DFT results

Formula	Space group	System	Method	Result	experiment
BeSrSbF	P4/nmm	temperature: 300	r2SCAN meta-GGA	phonon thermal conductivity κph in the direction where it is highest, from the Boltzmann equation with r2SCAN at 300 K 7.53 W m⁻¹ K⁻¹; average lattice thermal conductivity κL at 300 K without isotope scattering (Boltzmann transport equation, r2SCAN) 6.24 W m⁻¹ K⁻¹; 4-phonon to total scattering rate ratio for heat-carrying modes (phonon BTE, r2SCAN, 300 K) 9.9 %; phonon mean free path at 50% cumulative lattice thermal conductivity at 300 K (BTE, r2SCAN) 16.4 nm; lattice contribution to the thermal conductivity along a at 300 K (Boltzmann transport, r2SCAN functional) 7.53 W m⁻¹ K⁻¹; lattice thermal conductivity along the b axis at 300 K (BTE, r2SCAN) 7.53 W m⁻¹ K⁻¹	-
ZnSc2O4	Fd-3m	-	r2SCAN meta-GGA	phonon thermal conductivity κph in the direction where it is highest, from the Boltzmann equation with r2SCAN at 300 K 15.31 W m⁻¹ K⁻¹	-
Ga6In3ScO12N2	P3m1	temperature: 300	r2SCAN meta-GGA	phonon thermal conductivity κph in the direction where it is highest, from the Boltzmann equation with r2SCAN at 300 K 17.17 W m⁻¹ K⁻¹; average lattice thermal conductivity κL at 300 K without isotope scattering (Boltzmann transport equation, r2SCAN) 15.32 W m⁻¹ K⁻¹; 4-phonon to total scattering rate ratio for heat-carrying modes (phonon BTE, r2SCAN, 300 K) 4.1 %; phonon mean free path at 50% cumulative lattice thermal conductivity at 300 K (BTE, r2SCAN) 74.9 nm; lattice contribution to the thermal conductivity along a at 300 K (Boltzmann transport, r2SCAN functional) 17.17 W m⁻¹ K⁻¹; lattice thermal conductivity along the b axis at 300 K (BTE, r2SCAN) 17.17 W m⁻¹ K⁻¹	-
Be3ZnSe4	P-43m	temperature: 300	r2SCAN meta-GGA	phonon thermal conductivity κph in the direction where it is highest, from the Boltzmann equation with r2SCAN at 300 K 28.09 W m⁻¹ K⁻¹; average lattice thermal conductivity κL at 300 K without isotope scattering (Boltzmann transport equation, r2SCAN) 32.19 W m⁻¹ K⁻¹; 4-phonon to total scattering rate ratio for heat-carrying modes (phonon BTE, r2SCAN, 300 K) 6.0 %; phonon mean free path at 50% cumulative lattice thermal conductivity at 300 K (BTE, r2SCAN) 159.9 nm; lattice contribution to the thermal conductivity along a at 300 K (Boltzmann transport, r2SCAN functional) 28.09 W m⁻¹ K⁻¹; lattice thermal conductivity along the b axis at 300 K (BTE, r2SCAN) 28.09 W m⁻¹ K⁻¹	-
Be26ZnO27	F-43m	temperature: 300	r2SCAN meta-GGA	phonon thermal conductivity κph in the direction where it is highest, from the Boltzmann equation with r2SCAN at 300 K 84.39 W m⁻¹ K⁻¹; average lattice thermal conductivity κL at 300 K without isotope scattering (Boltzmann transport equation, r2SCAN) 89.97 W m⁻¹ K⁻¹; 4-phonon to total scattering rate ratio for heat-carrying modes (phonon BTE, r2SCAN, 300 K) 2.9 %; phonon mean free path at 50% cumulative lattice thermal conductivity at 300 K (BTE, r2SCAN) 66.6 nm; lattice contribution to the thermal conductivity along a at 300 K (Boltzmann transport, r2SCAN functional) 84.39 W m⁻¹ K⁻¹; lattice thermal conductivity along the b axis at 300 K (BTE, r2SCAN) 84.39 W m⁻¹ K⁻¹	-
TaAlZn2N4	I-42m	temperature: 300	r2SCAN meta-GGA	phonon thermal conductivity κph in the direction where it is highest, from the Boltzmann equation with r2SCAN at 300 K 47.01 W m⁻¹ K⁻¹; average lattice thermal conductivity κL at 300 K without isotope scattering (Boltzmann transport equation, r2SCAN) 47.26 W m⁻¹ K⁻¹; 4-phonon to total scattering rate ratio for heat-carrying modes (phonon BTE, r2SCAN, 300 K) 4.7 %; phonon mean free path at 50% cumulative lattice thermal conductivity at 300 K (BTE, r2SCAN) 251.8 nm; lattice contribution to the thermal conductivity along a at 300 K (Boltzmann transport, r2SCAN functional) 47.01 W m⁻¹ K⁻¹; lattice thermal conductivity along the b axis at 300 K (BTE, r2SCAN) 47.01 W m⁻¹ K⁻¹	-
Be4HgTe2Se2	P3m1	temperature: 300	r2SCAN meta-GGA	phonon thermal conductivity κph in the direction where it is highest, from the Boltzmann equation with r2SCAN at 300 K 14.60 W m⁻¹ K⁻¹; average lattice thermal conductivity κL at 300 K without isotope scattering (Boltzmann transport equation, r2SCAN) 12.30 W m⁻¹ K⁻¹; 4-phonon to total scattering rate ratio for heat-carrying modes (phonon BTE, r2SCAN, 300 K) 11.9 %; phonon mean free path at 50% cumulative lattice thermal conductivity at 300 K (BTE, r2SCAN) 41.8 nm; lattice contribution to the thermal conductivity along a at 300 K (Boltzmann transport, r2SCAN functional) 14.60 W m⁻¹ K⁻¹; lattice thermal conductivity along the b axis at 300 K (BTE, r2SCAN) 14.60 W m⁻¹ K⁻¹	-
AlHg2CuSe4	I-42m	temperature: 300	r2SCAN meta-GGA	phonon thermal conductivity κph in the direction where it is highest, from the Boltzmann equation with r2SCAN at 300 K 1.03 W m⁻¹ K⁻¹; average lattice thermal conductivity κL at 300 K without isotope scattering (Boltzmann transport equation, r2SCAN) 0.90 W m⁻¹ K⁻¹; four-phonon contribution to the total scattering rate of heat-carrying phonons at 300 K (r2SCAN) 33 %; phonon mean free path at 50% cumulative lattice thermal conductivity at 300 K (BTE, r2SCAN) 6.9 nm; lattice contribution to the thermal conductivity along a at 300 K (Boltzmann transport, r2SCAN functional) 1.03 W m⁻¹ K⁻¹; lattice thermal conductivity along the b axis at 300 K (BTE, r2SCAN) 1.03 W m⁻¹ K⁻¹	-
Ta2Sr3O8	C2/c	-	r2SCAN meta-GGA	phonon thermal conductivity κph in the direction where it is highest, from the Boltzmann equation with r2SCAN at 300 K 4.45 W m⁻¹ K⁻¹	-
HfS3	P2_1/m	-	r²SCAN+rVV10	phonon thermal conductivity κph in the direction where it is highest, from the Boltzmann equation with r2SCAN at 300 K 24.33 W m⁻¹ K⁻¹	-
GaZn2CuS4	P222_1	-	r2SCAN meta-GGA	phonon thermal conductivity κph in the direction where it is highest, from the Boltzmann equation with r2SCAN at 300 K 15.00 W m⁻¹ K⁻¹	-
Ru2CaH6	Pnma	temperature: 300	r2SCAN meta-GGA	phonon thermal conductivity κph in the direction where it is highest, from the Boltzmann equation with r2SCAN at 300 K 5.18 W m⁻¹ K⁻¹; average lattice thermal conductivity κL at 300 K without isotope scattering (Boltzmann transport equation, r2SCAN) 4.58 W m⁻¹ K⁻¹; 4-phonon to total scattering rate ratio for heat-carrying modes (phonon BTE, r2SCAN, 300 K) 19.0 %; phonon mean free path at 50% cumulative lattice thermal conductivity at 300 K (BTE, r2SCAN) 29.5 nm; lattice contribution to the thermal conductivity along a at 300 K (Boltzmann transport, r2SCAN functional) 4.13 W m⁻¹ K⁻¹; lattice thermal conductivity along the b axis at 300 K (BTE, r2SCAN) 3.97 W m⁻¹ K⁻¹	-
PtI2	Pnnm	temperature: 300	r²SCAN+rVV10	phonon thermal conductivity κph in the direction where it is highest, from the Boltzmann equation with r2SCAN at 300 K 5.61 W m⁻¹ K⁻¹; average lattice thermal conductivity κL at 300 K without isotope scattering (Boltzmann transport equation, r2SCAN) 2.11 W m⁻¹ K⁻¹; 4-phonon to total scattering rate ratio for heat-carrying modes (phonon BTE, r2SCAN, 300 K) 28.7 %; phonon mean free path at 50% cumulative lattice thermal conductivity at 300 K (BTE, r2SCAN) 11.5 nm; lattice contribution to the thermal conductivity along a at 300 K (Boltzmann transport, r2SCAN functional) 0.36 W m⁻¹ K⁻¹; lattice thermal conductivity along the b axis at 300 K (BTE, r2SCAN) 0.36 W m⁻¹ K⁻¹	-
chalcopyrite ZnSiAs2	I-42d	temperature: 300	r2SCAN meta-GGA	phonon thermal conductivity κph in the direction where it is highest, from the Boltzmann equation with r2SCAN at 300 K 22.58 W m⁻¹ K⁻¹; average lattice thermal conductivity κL at 300 K without isotope scattering (Boltzmann transport equation, r2SCAN) 22.92 W m⁻¹ K⁻¹; 4-phonon to total scattering rate ratio for heat-carrying modes (phonon BTE, r2SCAN, 300 K) 9.2 %; phonon mean free path at 50% cumulative lattice thermal conductivity at 300 K (BTE, r2SCAN) 255.7 nm; lattice contribution to the thermal conductivity along a at 300 K (Boltzmann transport, r2SCAN functional) 22.58 W m⁻¹ K⁻¹; lattice thermal conductivity along the b axis at 300 K (BTE, r2SCAN) 22.58 W m⁻¹ K⁻¹	thermal conductivity 0.14 W/(cm K) (300 K)
Al2CuAgTe4	I-4	-	r²SCAN+rVV10	phonon thermal conductivity κph in the direction where it is highest, from the Boltzmann equation with r2SCAN at 300 K 4.18 W m⁻¹ K⁻¹	-
ordered In0.25Al0.75As	I-42m	-	r²SCAN+rVV10	phonon thermal conductivity κph in the direction where it is highest, from the Boltzmann equation with r2SCAN at 300 K 25.78 W m⁻¹ K⁻¹	-
Rb4KTlCd2Ga2Se8	Pc	-	r2SCAN meta-GGA	phonon thermal conductivity κph in the direction where it is highest, from the Boltzmann equation with r2SCAN at 300 K 0.33 W m⁻¹ K⁻¹	-
ScCaB3O7	Cmm2	temperature: 300	r2SCAN meta-GGA	phonon thermal conductivity κph in the direction where it is highest, from the Boltzmann equation with r2SCAN at 300 K 12.61 W m⁻¹ K⁻¹; average lattice thermal conductivity κL at 300 K without isotope scattering (Boltzmann transport equation, r2SCAN) 11.35 W m⁻¹ K⁻¹; 4-phonon to total scattering rate ratio for heat-carrying modes (phonon BTE, r2SCAN, 300 K) 5.7 %; phonon mean free path at 50% cumulative lattice thermal conductivity at 300 K (BTE, r2SCAN) 59.8 nm; lattice contribution to the thermal conductivity along a at 300 K (Boltzmann transport, r2SCAN functional) 10.31 W m⁻¹ K⁻¹; lattice thermal conductivity along the b axis at 300 K (BTE, r2SCAN) 10.84 W m⁻¹ K⁻¹	-
Mg5Sn3C2N10	R-3m	temperature: 300	r2SCAN meta-GGA	phonon thermal conductivity κph in the direction where it is highest, from the Boltzmann equation with r2SCAN at 300 K 13.54 W m⁻¹ K⁻¹; average lattice thermal conductivity κL at 300 K without isotope scattering (Boltzmann transport equation, r2SCAN) 11.33 W m⁻¹ K⁻¹; 4-phonon to total scattering rate ratio for heat-carrying modes (phonon BTE, r2SCAN, 300 K) 8.1 %; phonon mean free path at 50% cumulative lattice thermal conductivity at 300 K (BTE, r2SCAN) 20.6 nm; lattice contribution to the thermal conductivity along a at 300 K (Boltzmann transport, r2SCAN functional) 13.54 W m⁻¹ K⁻¹; lattice thermal conductivity along the b axis at 300 K (BTE, r2SCAN) 13.54 W m⁻¹ K⁻¹	-
CsNdO2	P63/mmc	temperature: 300	r²SCAN+rVV10	phonon thermal conductivity κph in the direction where it is highest, from the Boltzmann equation with r2SCAN at 300 K 7.40 W m⁻¹ K⁻¹; average lattice thermal conductivity κL at 300 K without isotope scattering (Boltzmann transport equation, r2SCAN) 6.47 W m⁻¹ K⁻¹; 4-phonon to total scattering rate ratio for heat-carrying modes (phonon BTE, r2SCAN, 300 K) 10.0 %; phonon mean free path at 50% cumulative lattice thermal conductivity at 300 K (BTE, r2SCAN) 18.7 nm; lattice contribution to the thermal conductivity along a at 300 K (Boltzmann transport, r2SCAN functional) 7.40 W m⁻¹ K⁻¹; lattice thermal conductivity along the b axis at 300 K (BTE, r2SCAN) 7.40 W m⁻¹ K⁻¹	-
Ac2Ge2O7	P2_12_12_1	temperature: 300	r2SCAN meta-GGA	phonon thermal conductivity κph in the direction where it is highest, from the Boltzmann equation with r2SCAN at 300 K 1.26 W m⁻¹ K⁻¹; average lattice thermal conductivity κL at 300 K without isotope scattering (Boltzmann transport equation, r2SCAN) 1.16 W m⁻¹ K⁻¹; 4-phonon to total scattering rate ratio for heat-carrying modes (phonon BTE, r2SCAN, 300 K) 11.8 %; phonon mean free path at 50% cumulative lattice thermal conductivity at 300 K (BTE, r2SCAN) 24.3 nm; lattice contribution to the thermal conductivity along a at 300 K (Boltzmann transport, r2SCAN functional) 1.11 W m⁻¹ K⁻¹; lattice thermal conductivity along the b axis at 300 K (BTE, r2SCAN) 1.09 W m⁻¹ K⁻¹	-
PbThTe3	Fddd	temperature: 300	r2SCAN meta-GGA	phonon thermal conductivity κph in the direction where it is highest, from the Boltzmann equation with r2SCAN at 300 K 0.78 W m⁻¹ K⁻¹; average lattice thermal conductivity κL at 300 K without isotope scattering (Boltzmann transport equation, r2SCAN) 0.64 W m⁻¹ K⁻¹; 4-phonon to total scattering rate ratio for heat-carrying modes (phonon BTE, r2SCAN, 300 K) 11.3 %; phonon mean free path at 50% cumulative lattice thermal conductivity at 300 K (BTE, r2SCAN) 29.7 nm; lattice contribution to the thermal conductivity along a at 300 K (Boltzmann transport, r2SCAN functional) 0.48 W m⁻¹ K⁻¹; lattice thermal conductivity along the b axis at 300 K (BTE, r2SCAN) 0.78 W m⁻¹ K⁻¹	-
CaSO4	I4_1/amd	temperature: 300	r2SCAN meta-GGA	phonon thermal conductivity κph in the direction where it is highest, from the Boltzmann equation with r2SCAN at 300 K 9.97 W m⁻¹ K⁻¹; average lattice thermal conductivity κL at 300 K without isotope scattering (Boltzmann transport equation, r2SCAN) 7.18 W m⁻¹ K⁻¹; 4-phonon to total scattering rate ratio for heat-carrying modes (phonon BTE, r2SCAN, 300 K) 14.6 %; phonon mean free path at 50% cumulative lattice thermal conductivity at 300 K (BTE, r2SCAN) 16.1 nm; lattice contribution to the thermal conductivity along a at 300 K (Boltzmann transport, r2SCAN functional) 5.66 W m⁻¹ K⁻¹; lattice thermal conductivity along the b axis at 300 K (BTE, r2SCAN) 5.66 W m⁻¹ K⁻¹	CaSO4 (anhydrite, Cmcm): thermal conductivity 5.1 W/(m K) (298 K, average of literature measurements, mostly 20-35 C)
NdLiO2	P2_1/c	-	r2SCAN meta-GGA	phonon thermal conductivity κph in the direction where it is highest, from the Boltzmann equation with r2SCAN at 300 K 3.44 W m⁻¹ K⁻¹	-
beta-GaTe	-	temperature: 300, grain: 50	r²SCAN+rVV10	phonon thermal conductivity κph in the direction where it is highest, from the Boltzmann equation with r2SCAN at 300 K 17.77 W m⁻¹ K⁻¹; average lattice thermal conductivity κL at 300 K without isotope scattering (Boltzmann transport equation, r2SCAN) 13.09 W m⁻¹ K⁻¹; 4-phonon to total scattering rate ratio for heat-carrying modes (phonon BTE, r2SCAN, 300 K) 13.3 %; phonon mean free path at 50% cumulative lattice thermal conductivity at 300 K (BTE, r2SCAN) 127.0 nm; lattice contribution to the thermal conductivity along a at 300 K (Boltzmann transport, r2SCAN functional) 17.77 W m⁻¹ K⁻¹; lattice thermal conductivity along the b axis at 300 K (BTE, r2SCAN) 17.77 W m⁻¹ K⁻¹	GaTe (C2/m): thermal conductivity 8 W/(m K) (single crystal, 300 K, laser flash)
Bi6TeO12	P-1	-	r2SCAN meta-GGA	phonon thermal conductivity κph in the direction where it is highest, from the Boltzmann equation with r2SCAN at 300 K 1.47 W m⁻¹ K⁻¹	-
WAlO4	C2/m	temperature: 300	r2SCAN meta-GGA	phonon thermal conductivity κph in the direction where it is highest, from the Boltzmann equation with r2SCAN at 300 K 47.14 W m⁻¹ K⁻¹; average lattice thermal conductivity κL at 300 K without isotope scattering (Boltzmann transport equation, r2SCAN) 34.25 W m⁻¹ K⁻¹; 4-phonon to total scattering rate ratio for heat-carrying modes (phonon BTE, r2SCAN, 300 K) 2.5 %; phonon mean free path at 50% cumulative lattice thermal conductivity at 300 K (BTE, r2SCAN) 75.4 nm; lattice contribution to the thermal conductivity along a at 300 K (Boltzmann transport, r2SCAN functional) 26.22 W m⁻¹ K⁻¹; lattice thermal conductivity along the b axis at 300 K (BTE, r2SCAN) 47.14 W m⁻¹ K⁻¹	-
BiTeBr	P3m1	-	r²SCAN+rVV10	phonon thermal conductivity κph in the direction where it is highest, from the Boltzmann equation with r2SCAN at 300 K 3.02 W m⁻¹ K⁻¹	-
Nb6MgO16	P-1	temperature: 300	r2SCAN meta-GGA	phonon thermal conductivity κph in the direction where it is highest, from the Boltzmann equation with r2SCAN at 300 K 3.97 W m⁻¹ K⁻¹; average lattice thermal conductivity κL at 300 K without isotope scattering (Boltzmann transport equation, r2SCAN) 3.07 W m⁻¹ K⁻¹; 4-phonon to total scattering rate ratio for heat-carrying modes (phonon BTE, r2SCAN, 300 K) 11.6 %; phonon mean free path at 50% cumulative lattice thermal conductivity at 300 K (BTE, r2SCAN) 11.7 nm; lattice contribution to the thermal conductivity along a at 300 K (Boltzmann transport, r2SCAN functional) 3.04 W m⁻¹ K⁻¹; lattice thermal conductivity along the b axis at 300 K (BTE, r2SCAN) 2.90 W m⁻¹ K⁻¹	-
sulvanite-type TaCu3Te4	-	temperature: 300	r2SCAN meta-GGA	phonon thermal conductivity κph in the direction where it is highest, from the Boltzmann equation with r2SCAN at 300 K 4.43 W m⁻¹ K⁻¹; average lattice thermal conductivity κL at 300 K without isotope scattering (Boltzmann transport equation, r2SCAN) 4.48 W m⁻¹ K⁻¹; 4-phonon to total scattering rate ratio for heat-carrying modes (phonon BTE, r2SCAN, 300 K) 8.2 %; phonon mean free path at 50% cumulative lattice thermal conductivity at 300 K (BTE, r2SCAN) 69.1 nm; lattice contribution to the thermal conductivity along a at 300 K (Boltzmann transport, r2SCAN functional) 4.43 W m⁻¹ K⁻¹; lattice thermal conductivity along the b axis at 300 K (BTE, r2SCAN) 4.43 W m⁻¹ K⁻¹	-
Ga4Al2O9	P-3c1	-	r2SCAN meta-GGA	phonon thermal conductivity κph in the direction where it is highest, from the Boltzmann equation with r2SCAN at 300 K 14.45 W m⁻¹ K⁻¹	-
MoLiO2	P-1	temperature: 300	r2SCAN meta-GGA	phonon thermal conductivity κph in the direction where it is highest, from the Boltzmann equation with r2SCAN at 300 K 7.08 W m⁻¹ K⁻¹; average lattice thermal conductivity κL at 300 K without isotope scattering (Boltzmann transport equation, r2SCAN) 5.46 W m⁻¹ K⁻¹; 4-phonon to total scattering rate ratio for heat-carrying modes (phonon BTE, r2SCAN, 300 K) 24.0 %; phonon mean free path at 50% cumulative lattice thermal conductivity at 300 K (BTE, r2SCAN) 24.0 nm; lattice contribution to the thermal conductivity along a at 300 K (Boltzmann transport, r2SCAN functional) 7.05 W m⁻¹ K⁻¹; lattice thermal conductivity along the b axis at 300 K (BTE, r2SCAN) 6.11 W m⁻¹ K⁻¹	-